## trigonal Al₃BP₃Sb [P3m1]
PET-OMat-S (machine-learned potential) results
lowest zone-center optical phonon frequency (negative if imaginary): 61.46 cm^-1

## monoclinic Ir₂SbAsSe₂ [P2₁]
DFT-r2SCAN results
electron effective mass: 0.40 m0

## Fe3PbGe2 [P-6m2], on the lattice of Fe3Sn2Pb
DFT-r2SCAN results
lowest zone-center optical phonon frequency (negative if imaginary): 74.92 cm^-1

## orthorhombic Sr₂IrPtGe₆ [Amm2]
DFT-HSE06 results
electronic DOS in a window of about ±0.4 eV centered on the Fermi energy: 0.258 states/eV per atom
mixing enthalpy with respect to I4mm SrIrGe₃ and I4mm SrPtGe₃: -7.637 meV/atom

## tetragonal LiAg₅In₂Al₄Se₁₂ [I4̄]
DFT-r2SCAN results
formation energy from the elements: -0.76 eV/atom

## orthorhombic Sc₂AlN₃ [Pmmm]
DFT-HSE06 results
calculated E_gap: 1.45 eV

## tetragonal ordered Hf₀.₂₅Zr₀.₇₅GaSb [I4mm]
PET-MAD-S 1.6 (machine-learned potential) results
stiffness matrix element C44: 42.80 GPa
ν (Hill average): 0.266
longitudinal wave velocity of the polycrystalline aggregate: 4.265 km/s
transverse elastic wave velocity in the polycrystal: 2.409 km/s
Debye characteristic temperature from elastic data: 286.8 K

## w-BN [P63mc], +3.38% shear strain between [1-100] and [11-20]
r2SCAN+D4 results
strain energy per atom: 8.891 meV/atom
τ: 14.37 GPa

## monoclinic OsRuP₄ [P2/m], in the unit cell of OsRuAs₄
DFT-PBEsol results
remark: doubtful
static k value: 39.0

## tetragonal K₂MnCl₄Br₂ [I4/mmm]
BLYP results
maximum local spin moment: 2.932 Bohr magnetons

## tetragonal CaHfSb [P4/nmm]
PET-OMAD-S (machine-learned potential) results
lowest zone-center optical phonon frequency (negative if imaginary): 88.80 cm^-1

## B20 ruthenium monosilicide, uniaxial strain ε = +1% along [110]
DFT-PBEsol results
calculated E_gap: 0.19 eV
measured: unstrained RuSi (P213): band gap 0.26 eV (electrical transport)